Within PET-OMat-S (machine-learned potential), CsCl-type nickel monoaluminide is found to have a volume per atom of 12.0 Å3/atom. As measured, NiAl (Pm-3m) has a volume of 11.96 Å³/atom (diffraction).
The (001) surface of AlN (Fm-3m) (22.2 Å film) was studied in MEAM (force field), where its surface energy σ equals 1.58 J m-2.
Within PBE, ordered FeTe1.75S0.25 (R3, rhombohedral) is found to have a heat of formation of -0.14 eV per atom.
beta-mercury sulfide was studied in HSE03, where its theoretical E_g (direct) equals 0.246 eV. In experiments on HgS (F-43m), the optical gap is 0.54 eV (film, absorption edge from transmission and reflection).
A film with its surfaces parallel to the (110) planes of cadmium selenide (about 9 Å thick, with tellurium in place of the outermost selenium) was studied in HSE06@PBE, where its theoretical band-gap energy equals 1.95 eV.
ordered Cs0.5Rb0.5TlCl3 (F-43m, cubic) was studied in MS2 (remark: doubtful: it includes the strain energy of another functional's geometry), where its heat of formation equals -1.36 eV per atom.
Within LAK, a neutral Nb-on-Ta antisite (site 3 of 3) in Ta5NbN3 (Cm) (27-atom cell, from the pure elements) (remark: doubtful: it includes the strain energy of another functional's geometry) is found to have an E_form of -0.11 eV.
Within PBEsol, Sb replacing Pb in ordered PbZr0.5Ti0.5O3 (Pmm2, orthorhombic) (1-in-8 replacement) (remark: doubtful: the moment doesn't fit the electron count, so bands are partly filled on this k-mesh) is found to have a net spin magnetization integrated over the cell of 0.704 Bohr magnetons and a maximum atom-resolved spin moment of 0.113 Bohr magnetons.
A free-standing 2D crystal of TiMoSe4 (Pmma, orthorhombic) (4 layers thick) was studied in PBE+D3(BJ), where its energy of cleavage equals 0.59 J m-2.
Within PBE0@PBE, an ordered Hf0.5Zr0.5O2(1 0 0) slab (Pmmn, orthorhombic) (film thickness 7.1 Å) is found to have a theoretical E_g (direct) of 6.211 eV.
a ZrTaCN(11-20) slab (R3m, rhombohedral) (film thickness 8.0 Å) was studied in MS2, where its mean density of states in a window of roughly ±0.2 eV centred on E_F equals 0.370 states/eV per atom.
a ZnSnCTe(11-20) slab (R3m, rhombohedral) (film thickness 3.8 Å) was studied in WC, where its surface energy σ equals 0.52 J m-2.